Calculated properties

## Si5C2F12 (space group #215)
HSE results
computed minimum direct energy gap: 7.85 eV

## AgSnBr3 (space group #161)
HSE results
computed minimum direct energy gap: 3.21 eV

## AuHfTiO5 (space group Pbcn)
HSE results
computed minimum direct energy gap: 2.79 eV
mass density: 8.25 g/cm³

## ordered Ba0.4Ca0.6O (space group #12)
r²SCAN results
computed minimum direct energy gap: 3.22 eV

## MgScCl4 (space group P2/m)
HSE results
computed minimum direct energy gap: 1.66 eV

## Cu2Mg2O3 (space group #141)
r²SCAN results
computed minimum direct energy gap: 1.99 eV

## BaTi(BO3)2 (space group #167)
HSE results
computed minimum direct energy gap: 4.22 eV

## AgFeO(SeO3) (space group #2)
r2SCAN+U+rVV10 results
computed minimum direct energy gap: 1.65 eV

## Ba4P2Te (space group I-42d)
HSE results
computed minimum direct energy gap: 1.85 eV

## Fr2Te (space group Pnma)
HSE results
computed minimum direct energy gap: 2.17 eV

## CaReSiO5 (space group #15)
HSE results
computed minimum direct energy gap: 2.75 eV

## HgTaF6 (space group #2)
HSE results
computed minimum direct energy gap: 4.79 eV

## Sr2La2O5 (space group Cmce)
HSE results
computed minimum direct energy gap: 4.95 eV
mass density: 6.20 g/cm³
decomposition energy (negative if stable): 84 meV/atom

## LiInSi2N4 (space group #7)
HSE results
computed minimum direct energy gap: 4.45 eV
mass density: 4.50 g/cm³

## body-centered tetragonal NbO2 (space group #88)
r2SCANh results
computed minimum direct energy gap: 1.48 eV
mass density: 5.92 g/cm³
decomposition energy (negative if stable): -28 meV/atom
measured: density = 5.9 g/cm³ (X-ray)

## Mg3B7O13Cl (space group F-43c)
HSE results
computed minimum direct energy gap: 7.98 eV

## GeSeS3 (space group #5)
r2SCAN+rVV10 results
computed minimum direct energy gap: 2.09 eV

## MgCrP (space group R-3m)
HSE results
computed minimum direct energy gap: 0.52 eV

## FeCN3H6Se2 (space group #2)
HSE results
computed minimum direct energy gap: 2.63 eV

## Li2SrCr2Se5 (space group #156)
r²SCAN results
computed minimum direct energy gap: 0.60 eV

## Zn3RuO5 (space group Pmma)
r²SCAN results
computed minimum direct energy gap: 0.46 eV

## Y2ZnRuO6 (space group P21/c)
HSE results
computed minimum direct energy gap: 2.04 eV
mass density: 6.39 g/cm³

## wurtzite LiI
HSE results
computed minimum direct energy gap: 5.41 eV
computed band gap including spin-orbit coupling: 5.05 eV
measured: LiI (P63mc): optical gap = 6.12 eV (film, exciton spectrum)

## LiReO4 (space group C2221)
r²SCAN results
computed minimum direct energy gap: 4.90 eV